As6Ga7Sb in I-4m2, under biaxial strain of -1.6% in the (001) plane; PBEsol; volume 23.1 Å^3/atom
CdCuGaO3 in P3m1, under 8 GPa; WC; mean density of states in a window of roughly ±0.2 eV centred on EF 0.593 states/eV per atom
boron nitride in P-6m2, under biaxial strain of +3% in the (0001) plane; GW (G0W0 from PBE); calculated band gap Eg 5.71 eV; vs expt.: unstrained BN (P-6m2): optical gap 6.04 eV (deep-UV cryogenic micro-photoluminescence of the exciton)
C4Si3Ta in P3m1, uniaxial strain ε = -0.8% along [11-20]; PBE; mean density of states in a window of roughly ±0.4 eV centred on EF 0.152 states/eV per atom
Ru5Ta3W2 in P2/m, under 12 GPa; PBE; mean density of states in a window of roughly ±0.2 eV centred on EF 0.606 states/eV per atom
CoAuNi2Si4 in Pm; LDA; mean density of states in a window of roughly ±0.2 eV centred on EF 0.295 states/eV per atom
Mo3ReS4Te4 in Pm, under 0.5 GPa; r2SCAN+D3(BJ); volume 21.1 Å^3/atom
thallium iodide in F-43m; PBEsol; direction-averaged hole mass mh (harmonic mean) 1.074 m_0
hexagonal nickel(II) sulfide; r2SCAN; volume 13.2 Å^3/atom; vs expt.: volume 13.71 Å³/atom (300 K, diffraction)
calcium fluoride in Fm-3m; PBE; calculated band gap Eg 7.14 eV; vs expt.: band gap 11.8 eV (indirect)
rhenium ditelluride in P63/mmc; rev-vdW-DF2; enthalpy of formation 0.21 eV atom⁻¹
H2O6Sb2Zr in P-3m1; PBE+D3(BJ); enthalpy of formation -1.39 eV atom⁻¹
scandium tantalate in P-4m2; r2SCAN; calculated band gap Eg 3.02 eV
PZT 50/50 in Fm-3m; vdW-DF (remark: doubtful); direction-averaged hole mass mh (harmonic mean) 1.692 m_0
cadmium telluride in P63/mmc; PET-MAD-S 1.6 (machine-learned potential); volume 33.8 Å^3/atom; vs expt.: CdTe (F-43m): volume 34.01 Å³/atom (diffraction)
C3Mo2W in P-6m2; r2SCAN; a-axis length 2.915 angstrom; c lattice constant 8.483 angstrom; ρ 10.95 g/cm³; average distance from each atom to its closest neighbor 2.198 angstrom; shortest C–X distance (X in the first shell) 2.196 angstrom; longest C bond length in the first coordination shell 2.199 angstrom
iron phosphorus trisulfide in C2/m, under biaxial strain of -1.2% in the (001) plane; LDA (remark: not the ground state); volume 15.6 Å^3/atom; vs expt.: unstrained FePS3 (C2/m): volume 19.57 Å³/atom (diffraction)
barium manganite in R3m, under biaxial strain of +1.5% in the (0001) plane; mBJ; largest single-site spin moment (m_max) 2.536 Bohr magnetons; vs expt.: unstrained BaMnO3 (P63/mmc): ordered moment 1.31 μB (for Mn, 1.7 K, neutron powder diffraction)
Hf2ZrSSe5 in P3m1; vdW-DF-C09; conduction-band effective mass 0.51 m_0
Pt2S3Se in P3m1; LDA; lowest zone-center optical phonon frequency (negative if imaginary) 50.82 cm^-1
AsBeIn in P63/mmc; revPBE; volume 21.5 Å^3/atom
WMoS4 in P-6m2, +1.5% biaxial strain in the (0001) plane; PBE+D3(BJ); direction-averaged hole mass mh (harmonic mean) 0.620 m_0; energy difference ΔE with respect to the unstrained lattice 6.639 meV/atom; average in-plane stress (tensile positive) 4.168 GPa
C14 Laves phase Fe2Nb, ISPIN = 1; r2SCAN; calculated band gap Eg 0.00 eV
Co6NiRu in Pm, uniaxial strain ε = -1.5% along [001]; PBEsol; a-axis length 4.329 angstrom; lattice parameter b 2.484 angstrom; c lattice constant 8.085 angstrom; ρ 9.943 g/cm³; average distance from each atom to its closest neighbor 2.422 angstrom; shortest Co–X distance (X in the first shell) 2.398 angstrom